Calculated properties

According to r2SCAN, a (110) slab of NaCl-type tin arsenide (film thickness 12.1 Å) has a WF of 4.61 eV.
According to AM05, the Sn_Ga defect (4-fold site) in orthorhombic YRh2Ga2 (Cmme, orthorhombic) (1/12 substitution) has a density of electronic states g(E) within roughly 0.4 eV on either side of the Fermi level of 0.509 states/eV per atom.
At the PBEsol level, the V_Nb^× defect (site 2 of 4) in orthorhombic TaNb7N5 (Amm2, orthorhombic) (26-atom cell, μi = μi(pure element)) shows a formation energy of 2.44 eV.
According to r2SCAN, triclinic LaZnGa3 (P-1, triclinic) has an a-axis length of 5.707 Å, a length of lattice vector b of 5.754 Å and a cell parameter along the c axis of 6.042 Å.
At the r2SCAN level, a (100) slab of monoclinic Fe7Ga3 (C2/m, monoclinic) (film thickness 12.7 Å) shows an average nearest-neighbor distance of 2.529 Å, a slab thickness d between the centres of the outermost atoms of 11.57 Å and a minimum atomic pair distance r_min of 2.486 Å.
According to HSE06, a (010) slab of orthorhombic Cd2HgTe3 (Imm2, orthorhombic) (film thickness 6.9 Å) has a computed direct gap Eg,dir of 1.844 eV.
According to SevenNet-l3i5 (machine-learned potential), a free-standing 2D crystal of Ge9S9AsSe8 (pair in the close arrangement) (remark: doubtful: the cell's symmetry or starting geometry may have kept it from a lower structure) has a pair interaction energy (negative = attractive) of 0.205 eV.
According to PBEsol, the (001) surface of SrOsO3 (C2/m) (12.3 Å film) has an electron affinity (EA) of 4.10 eV.
At the r²SCAN+D3(BJ) level, a (11-20) slab of rhombohedral Mg2YPd4Al (R-3m, rhombohedral) (film thickness 11.3 Å) shows a WF of 3.94 eV.
At the MACE-MPA-0 (machine-learned potential) level, the (10-10) surface of Y3PtPd2In3 (P-62m) (6.6 Å film) shows a specific surface energy of 1.12 J/m^2.
At the PBEsol level, a (110) thin film of Cs2TlVF6 (about 13 Å thick, with bromine in place of the outermost fluorine) shows a largest atomic spin magnetic moment of 1.669 Bohr magnetons.
According to rMS-RPBEl, a (100) slab of orthorhombic diiron phosphide (Pnma, orthorhombic) (film thickness 11.0 Å) has a total magnetic moment per atom of 1.01 Bohr magnetons per atom.
According to HISS, the (100) surface of Cs2MoOBr5 (I4mm) (3.7 Å film) has a largest atomic spin magnetic moment of 0.506 Bohr magnetons.
According to PBEsol+DMFT, a (11-20) slab of hexagonal V2RhC (P63/mmc, hexagonal) (film thickness 5.7 Å) has a maximum PM-phase persistent d-shell moment of 0.379 Bohr magnetons, an instantaneous d-shell moment (maximum over sites) of 1.875 Bohr magnetons and a mass enhancement m*/m of 1.315.
At the PET-OMat-S (machine-learned potential) level, a (010) slab of orthorhombic TiSiGe (Fdd2, orthorhombic) (film thickness 8.6 Å) shows a specific surface energy of 1.50 J/m^2.
At the MACE-MPA-0 (machine-learned potential) level, tetragonal V2NiCu (P4/mmm, tetragonal) shows a lowest optical phonon frequency at Γ (imaginary shown as negative) of 116.5 cm⁻¹.
At the PBEsol level, a (100) slab of tetragonal PdCuIn4 (I422, tetragonal) (film thickness 9.9 Å) shows a specific surface energy of 0.89 J/m^2.
According to r2SCAN, MnCuGa (P63/mmc) has an a-axis length of 4.162 Å, a cell parameter along the c axis of 5.433 Å, a volumetric mass density of 7.669 g/cm3, an average nearest-neighbor distance of 2.507 Å and a minimum atomic pair distance r_min of 2.403 Å.
According to PBEsol, monoclinic nickel tungstate (P21/c, monoclinic) has an average volume per atom of 10.6 Å3/atom. As measured, NiWO4 (P2/c) has a volume of 10.65 Å³/atom (diffraction).
At the PBEsol level, the (110) surface of half-Heusler TiRhSb (F-43m) (4.3 Å film) shows a VBM depth below vacuum of 4.32 eV.
According to BEEF-vdW, Au substituting for Ti in Ti2Ag (I4/mmm) (1 in 18) (remark: doubtful: it includes the strain energy of another functional's geometry) has a substitution energy E_sub of -0.06 eV.
At the HISS level, a (100) slab of tetragonal TiPt3 (I4/mmm, tetragonal) (film thickness 3.9 Å) shows a density of electronic states g(E) within roughly 0.2 eV on either side of the Fermi level of 0.298 states/eV per atom.
At the r²SCAN+D3(BJ) level, a free-standing 2D crystal of orthorhombic InGaS3 (Cmc21, orthorhombic) (number of layers: 1) shows a VBM depth below vacuum of 7.10 eV.
According to r2SCAN, cubic WSTe (F-43m, cubic) has an average volume per atom of 22.7 Å3/atom.